DFT results

## PtGe (C2221)
r²SCAN results
mean atomic volume: 17 A^3/atom
observed: PtGe (Pnma): volume = 16.08 Å³/atom (diffraction)

## Cu2Mg2(SO4)3 (Pbcn)
r²SCAN results
mean atomic volume: 12 A^3/atom

## Sr7HgSc16Se32 (No. 12)
HSEsol results
mean atomic volume: 26 A^3/atom

## ordered W0.75Mo0.25S2 (No. 187)
HSE06+D3 results
mean atomic volume: 17 A^3/atom

## TiNbRu2 (No. 225)
r²SCAN results
mean atomic volume: 15 A^3/atom

## Hf2Nb4Ge3C4 (No. 187)
r²SCAN results
mean atomic volume: 14 A^3/atom

## Cu5ZnGa2 (No. 25)
r²SCAN results
mean atomic volume: 12 A^3/atom

## W2Tc2O13 (No. 2)
r²SCAN+rVV10 results
mean atomic volume: 12 A^3/atom

## K2Zr2W13Bi2 (No. 129)
r²SCAN+rVV10 results
mean atomic volume: 24 A^3/atom

## Ba2Y3Ge4 (Pnma)
r²SCAN results
mean atomic volume: 28 A^3/atom

## TiP (No. 166), nonmagnetic calculation
r²SCAN results
mean atomic volume: 16 A^3/atom

## GdAg8Hg15BeB7Se32 (No. 81)
r²SCAN+rVV10 results
mean atomic volume: 24 A^3/atom